{"compound": "Al11Mn4", "space_group": "P-1", "method": "DFT (r2SCAN)", "volume [Å³ per atom]": 14.2, "experiment": "volume 14.45 Å³/atom (diffraction)"}
{"compound": "Mo2SrO7", "space_group": "Pa-3", "method": "DFT (r2SCAN)", "net magnetic moment [μB per atom]": 0.00}
{"compound": "aluminum orthophosphate (2 1 1) surface", "space_group": "P4/m", "method": "DFT (r2SCAN)", "ionization potential [eV]": 7.38}
{"compound": "AlV7Ti4", "space_group": "P-3m1", "method": "DFT (r2SCAN)", "density [g/cm³]": 5.11, "energy above competing phases [meV/atom]": 16, "cohesive energy [eV/atom]": 4.73, "states at Fermi level [per eV per atom]": 0.37}
{"compound": "SrGdMnCrO6", "space_group": "P21", "system": "(11-2) surface", "method": "r²SCAN+U", "surface energy [J/m²]": 1.43}
{"compound": "Mn2Te2Se", "space_group": "P63/mmc", "method": "HSE06+D3", "calculated band gap [eV]": 0.00}
{"compound": "BaC2", "space_group": "Cmcm", "method": "DFT (r2SCAN)", "formation energy [eV per atom]": 0.07, "experiment": "BaC2 (I4/mmm): formation enthalpy -17.7 kcal/mol (298 K)"}
{"compound": "FeMn2LiO4", "space_group": "Ama2", "method": "r²SCAN+U", "net magnetic moment [μB per atom]": 0.00}